[DFT-PBEsol] CdHOBr (space group P63mc, No. 186) (remark: without LO-TO splitting): maximum zone-center phonon frequency (no LO-TO splitting) = 3544 1/cm
[PET-OMat-S (machine-learned potential)] Ti3PdAg2 (space group P4/mmm, No. 123): V/N = 16.7 Å3/atom
[DFT-HSE06] YScSn2 (space group Amm2, No. 38): enthalpy of formation = -0.75 eV/atom
[DFT-r2SCAN] Co2CuIn (space group P4/mmm, No. 123): average DOS within approximately ±0.4 eV of the Fermi level = 0.614 states/eV per atom, spin polarisation in the vicinity of the Fermi level = -50.38 %, max. Γ phonon freq. (computed cell) = 261.4 1/cm, max. atomic spin moment ms = 1.807 μB
[DFT-PBEsol] Ba2PtSe (space group P4/mmm, No. 123): elastic stiffness constant C13 = 14.09 GPa, elastic stiffness constant C33 = 94.38 GPa, elastic stiffness constant C44 = 13.85 GPa, isotropic Poisson ratio (VRH) = 0.282, aggregate compressional wave velocity VP = 3.164 km s⁻¹, transverse sound velocity vt of the polycrystalline aggregate = 1.744 km s⁻¹
[PET-MAD-S 1.6 (machine-learned potential)] α-Sn (space group Fd-3m, No. 227), +3% biaxial strain parallel to (001): V/N = 36.6 Å3/atom; vs experimental value: unstrained Sn (Fd-3m): volume 34.19 Å³/atom (diffraction)
[DFT-PBEsol] Ba2ZnF6 (space group P-3m1, No. 164) (remark: without LO-TO splitting): maximum zone-center phonon frequency (no LO-TO splitting) = 446 1/cm
[r²SCAN+rVV10] NbWSe4 (space group Cm, No. 8), lattice parameters set to NbWTe4 values (remark: without LO-TO splitting): maximum zone-center phonon frequency (no LO-TO splitting) = 271 1/cm